Computed values

CaPb2Br6, neutral V_Br (next to 1 Ca and 2 Pb) in a sheet, periodic cell with 27 atoms | HSE | calculated maximum gap around the Fermi energy 2.221 eV | calculated energy gap between occupied and unoccupied states 1.060 eV | total spin magnetic moment of the cell 1 Bohr magnetons | maximum local spin moment 0.181 Bohr magnetons
cubic MgO2, Ga_Mg, 1/16 substitution | DD-PBE0 | calculated maximum gap around the Fermi energy 5.266 eV | calculated energy gap between occupied and unoccupied states 1.450 eV | total spin magnetic moment of the cell 1 Bohr magnetons | maximum local spin moment 0.065 Bohr magnetons; vs experiment: MgO2 (Pa-3): optical gap 4.41 eV (nanostructure, UV-Vis absorption)
Al8P5Sb3 (space group Amm2), Si substituting for P (site 1 of 4), 1 in 20 | HSE (remark: doubtful: the k-mesh, or the interpolation on it, may be too coarse) | calculated maximum gap around the Fermi energy 1.163 eV
Hf3Ge3N8 (space group C2, no. 5), Ga_Ge (site 1 of 2), 1/6 substitution | HSE | calculated maximum gap around the Fermi energy 2.419 eV | calculated energy gap between occupied and unoccupied states 0.309 eV | total spin magnetic moment of the cell 1 Bohr magnetons | maximum local spin moment 0.257 Bohr magnetons
Mg3Zn4O7 (space group Imm2, no. 44), La_Mg (site 2 of 2), 1/6 substitution | r²SCAN+SOC | calculated maximum gap around the Fermi energy 2.078 eV | calculated energy gap between occupied and unoccupied states 0.000 eV
Ga2AlPAs2 (space group P3m1), neutral Al vacancy (next to 1 As and 3 P), 48-atom cell | M08-HX (remark: doubtful: the moment doesn't fit the electron count, so bands are partly filled on this k-mesh) | calculated maximum gap around the Fermi energy 1.052 eV | calculated energy gap between occupied and unoccupied states 0.000 eV | total spin magnetic moment of the cell 1.5 Bohr magnetons | maximum local spin moment 0.272 Bohr magnetons
ZrSnSe4 (space group I-4, no. 82), Nb_Sn, 1/5 substitution | HSE | calculated maximum gap around the Fermi energy 1.819 eV | calculated energy gap between occupied and unoccupied states 0.000 eV
MgSc4ZnO8 (space group R3m, no. 160) | DD-PBE0 | calculated maximum gap around the Fermi energy 6.518 eV | calculated energy gap between occupied and unoccupied states 6.518 eV